First-principles data

| Formula | Symmetry | Case | Theory | Remark | Result | experimental value |
|---|---|---|---|---|---|---|
| Sr5Ga5Si3H2 | R3m, no. 160 | - | PBEsol | - | density 4.34 g/cm³; states at Fermi level 0.32 per eV per atom | - |
| RaBa | Pm-3m, no. 221 | - | isotropic Eliashberg theory in PBEsol | - | superconducting temperature by isotropic Eliashberg theory 0.0 K | - |
| (H3O)LiSeO4 | P1, no. 1 | - | r2SCAN | - | volume 11.2 Å³/atom | - |
| LiBH3 | C2/c | - | r2SCAN | - | net moment 0.00 μB/atom | - |
| magnesium metagermanate | Pbca, no. 61 | - | r2SCAN | - | static permittivity 7.8 | static permittivity 6.8 (polycrystal, microwave dielectric measurement) |
| Pb2ZnF6 | I4/mmm, no. 139 | - | r2SCAN, of the electrons alone, at long wavelengths | - | refractive index 1.817; birefringence 0.053 | - |
| Li2CaCu2As2 | R-3m | - | r2SCAN | - | theoretical band gap 0.00 eV | - |
| Ba2SrHg2 | P4/mbm, no. 127 | - | r2SCAN | - | energy of formation -0.46 eV/atom | - |
| AgHg2SbF6 | P-31m, no. 162 | - | r2SCAN+rVV10 | - | net moment 0.00 μB/atom | - |
| NaCuGe4Te5 | I-4, no. 82 | - | r2SCAN | - | theoretical band gap 0.89 eV | - |
| post-perovskite aluminium oxide | - | - | HSE06 | - | net moment 0.00 μB/atom | - |
| LuAuPb | P63mc, no. 186 | - | r2SCAN | - | net moment 0.00 μB/atom | - |
| SnGeF6 | P3, no. 143 | - | r2SCAN | - | net moment 0.00 μB/atom | - |
| Nb2AlC MAX phase | P63/mmc, no. 194 | - | r2SCAN, from the optical spectrum | - | plasma energy of the free electrons 4.72 eV | - |
| Bi4O7 | Pnma | - | r2SCAN+rVV10 | - | volume 15.2 Å³/atom | Bi4O7 (P-1): volume 15.47 Å³/atom (diffraction) |
| KCeNi2As2 | P-3m1, no. 164 | - | r2SCAN | - | net moment 0.00 μB/atom | - |
| Hg4BClF3 | Pm, no. 6 | - | r2SCAN+rVV10 | - | energy of formation -1.44 eV/atom | - |
| Nd2VO4(PO4) | Pc, no. 7 | - | r2SCAN | - | bulk modulus 119 GPa | - |
| LuRhO3 | Pnma, no. 62 | - | HSE06 | - | theoretical least direct gap 2.81 eV; density 9.82 g/cm³ | band gap 2.2 eV (perovskite, approximate value) |
| Li2TlSb | Fm-3m, no. 225 | - | r2SCAN | - | net moment 0.00 μB/atom | - |
| La3ThAs4 | Pm-3m, no. 221 | - | r2SCAN | - | phonon-limited resistivity at 300 K 27.5 μΩ cm | - |
| Li6AgAlSn | P3m1, no. 156 | spin-unpolarized | r2SCAN | - | density 3.26 g/cm³; cohesive energy 2.43 eV/atom; states at Fermi level 0.322 per eV per atom | - |
| K2NaPtGe4 | Pmmn, no. 59 | - | r2SCAN+rVV10, from the Fermi surface | - | mean plasma frequency 3.07 eV | - |
| WTcIr2 | Pmm2, no. 25 | compare: structure | PBE | - | volume in PBE 14.73 Å³ per atom; formation energy in PBE -0.334 eV per atom | - |
| Zr5Sn4 | P63/mcm, no. 193 | - | a learned potential, quasi-harmonic to first order, on a structure that the potential relaxed and DFT didn't | - | thermal expansion along c at 300 K by a learned potential 10.2 10⁻⁶/K | - |
| Cs2PtHgCd | Immm, no. 71 | - | r2SCAN | - | net moment 0.00 μB/atom | - |
| GaSCl | Pnnm | - | HSE06 | - | theoretical least direct gap 4.13 eV | - |
| LiCuSbO4 | P2/m, no. 10 | - | r2SCAN | the magnetic order is undecided | largest atomic moment 0.67 μB; magnetisation 0.14 T; lead of parallel spins over the best other order 0.0 meV per magnetic atom | - |
| Ta2O4ICl | Amm2, no. 38 | - | r2SCAN | - | electronic permittivity 5.51 | - |
| CaPt2CdH | P4/mmm, no. 123 | - | PBE | - | volume 16.3 Å³/atom | - |
| InSCl | R3m | - | r2SCAN | - | electron mass in the lightest direction 0.51 mₑ; electron mass in the heaviest direction 0.75 mₑ; density-of-states mass of the electrons 1.24 mₑ; electrons' distance to the next band at their edge 2.83 eV; electrons' least distance to the next band, among the states near their edge 2.22 eV; hole mass in the lightest direction 0.97 mₑ | - |
| PbBiScSe4 | P2/m, no. 10 | - | r2SCAN | - | electronic permittivity 13.91 | - |